r²SCAN+D3(BJ) run on Ti2SnSe6 (P-31m), on the lattice of Hf2SnSe6 finished: bulk modulus = 18 GPa
DFT-HSE06 run on Li₈WSe₃O₁₆ (P2, #3) finished: calculated smallest direct gap = 4.375 eV, median energy of the optical transitions = 11.59 eV
HSEsol run on AuAlSe2 (I-42d) finished: calculated band gap = 1.00 eV
PBEsol+SOC run on Ni₅Au₃ (Cmmm, #65) finished: density of states within about 0.2 eV of the Fermi level = 1.603 states/eV per atom, largest spin moment on one atom = 0.464 μB, largest orbital moment on one atom, in size = 0.052 μB
DFT-r2SCAN run on Na₃BrI₂ (Imm2, #44) finished: formation energy = -1.61 eV per atom
DFT-PBEsol run on LaLuAl₂O₆ (P4/mmm, #123), 6 GPa (remark: doubtful) finished: hole mass (harmonic mean over directions) = 0.834 m_e
r²SCAN+rVV10 run on SnBrI (Pnma, #62), biaxially strained by +1.5% in the (001) plane finished: calculated smallest direct gap = 2.661 eV
LAK run on KAuSe₂ (P4/mbm, #127) finished: formation energy = -0.71 eV per atom
r²SCAN+D3(BJ) run on Pt₃SeS₃Te₂ (P3m1, #156), P3m1 atomic arrangement with 33% mixed pairs finished: volume = 20.4 Å³ per atom
RPA@r²SCAN run on Nb₃Ni₄ (I4/mmm, #139) finished: formation energy = -0.18 eV per atom
PET-OMAD-S (machine-learned potential) run on Cd7HgS7Se (R3m), +2% uniaxial strain along [0001] finished: volume = 25.4 Å³ per atom
EAM (force field) run on μ-Mo₆Co₇, 1.5 GPa finished: volume = 13.5 Å³ per atom; vs experiment: Mo6Co7 (R-3m) at ambient pressure: volume 12.90 Å³/atom (diffraction)
DFT-PBEsol run on Hf₃CrN₄ (R3̄m, #166) finished: formation energy = -1.62 eV per atom
DFT-r2SCAN run on Al₃Cu₄ (I4/mmm, #139), -1% [001] uniaxial strain finished: density of states within about 0.2 eV of the Fermi level = 0.182 states/eV per atom, energy relative to the unstrained cell = 0.545 meV/atom
DFT-r2SCAN run on orthorhombic BeSiN₂, biaxially strained by -0.5% in the (010) plane finished: volume = 8.3 Å³ per atom; vs experiment: unstrained BeSiN2 (Pna21): volume 8.36 Å³/atom (diffraction)
DFT-r2SCAN run on ordered In₀.₅Ga₀.₂₅Al₀.₂₅N (Amm2, #38), +0.5% [100] uniaxial strain finished: calculated smallest direct gap = 1.089 eV
DFT-r2SCAN run on SiGe₅ (P2₁/m, #11) finished: mean distance from the Si site to its 4 nearest neighbours = 2.409 Å
PET-OMAD-S (machine-learned potential) run on V₅S₄ (I4/m, #87), -0.5% [001] uniaxial strain finished: energy relative to the unstrained cell = 0.274 meV/atom, uniaxial stress, positive in tension = -1.284 GPa
DFT-r2SCAN run on AgAlClBr₃ (P1, #1) finished: electron effective mass = 0.41 electron masses
MACE-MPA-0 (machine-learned potential) run on YPd₅S (P4/mmm, #123) finished: bulk modulus = 117 GPa
HLE16 run on Ge₄H₈N₂S₂ (C2/c, #15) finished: hole mass (harmonic mean over directions) = 3.880 m_e
DFT-r2SCAN run on Bi₂S₃ (Pccn, #56) finished: hole mass (harmonic mean over directions) = 0.522 m_e
vdW-DF2 run on TiSn₂PtSe₈ (P2/m, #10) (remark: without LO-TO splitting) finished: highest zone-center phonon = 200 cm⁻¹
HSEsol run on ordered Cs₀.₅Rb₀.₅InBr₂ (C2, #5), C2 atomic arrangement with 67% mixed pairs (remark: doubtful: it includes the strain energy of another functional's geometry) finished: energy relative to the C2 order with 100% unlike pairs = -2.738 meV/atom